Crystal	Symmetry	Case	Theory	Remark	Result	experiment
Os2Se5	C2/m	-	MACE-MPA-0 (machine-learned potential)	without LO-TO splitting	maximum zone-center phonon frequency (no LO-TO splitting) 343 cm-1	-
LaHfC	Pmmn	-	SG4	-	computed energy band gap 0.00 eV	-
2H-WSe2	-	at a pressure of 1.5 GPa	vdW-DF	-	V/N 22.3 Å^3/atom	WSe2 (P63/mmc) at ambient pressure: volume = 20.26 Å³/atom (diffraction)
Si	Ia-3	at 4 GPa	DFT (PBEsol)	-	Voigt–Reuss–Hill shear modulus 62.81 GPa; Young's modulus E in the Hill approximation 157.8 GPa; elastic constant C11 196.3 GPa; elastic constant C12 63.71 GPa; elastic constant C44 60.59 GPa; Poisson's ratio (Hill) 0.256	Si (Fd-3m) at ambient pressure: shear modulus = 66.5 GPa, Young's modulus = 161 GPa (polycrystal, approximate value); Si (phase not stated) at ambient pressure: Poisson's ratio = 0.22 (isotropic average)
YAgSeS	P3m1	1 + 1 superlattice	DFT (PBEsol)	doubtful	electron effective mass 0.25 mₑ	-
Y4AsP2Se	P2/m	-0.75% biaxial strain in the (001) plane	DFT (PBEsol)	without LO-TO splitting	maximum zone-center phonon frequency (no LO-TO splitting) 310 cm-1	-
TaTiNb4Si4	P4/m	+1% equibiaxial strain in (001)	DFT (PBEsol)	-	density of electronic states g(E) within roughly 0.2 eV on either side of the Fermi level 0.570 states/eV per atom; strain energy 3.538 meV per atom; average of the two in-plane principal stresses (tension taken as positive) 3.645 GPa	-
LiGaSeS	I2_12_12_1	+1.5% equibiaxial strain in (001)	HSEsol	-	V/N 21.3 Å^3/atom	-
TaVIr10	C2/m	-	DFT (LDA)	-	density of electronic states g(E) within roughly 0.4 eV on either side of the Fermi level 0.722 states/eV per atom	-
Mn2AlB2 MAB phase	-	uniaxially strained by +2% along [100]	PBEsol+SOC	-	total magnetic moment per atom 0.15 μB per atom	-
Sr2Ru4Si3Ge	Amm2	at a pressure of 7.5 GPa	DFT (PBEsol)	-	V/N 16.8 Å^3/atom	-
K3Na6As2P	Immm	-	DFT (r2SCAN)	-	lowest Γ-point phonon frequency excluding acoustic modes (imaginary reported as negative) 55.88 cm-1	-